CuAs$_{2}$O$_{4}$ (space group P4$_{2}$/mbc) | GGA-PBE | magnetic moment: 0.14 Bohr magnetons per atom [measured: saturation moment per atom 0.15 μB (tetragonal trippkeite (schafarzikite type), 1.85 K, SQUID magnetization)]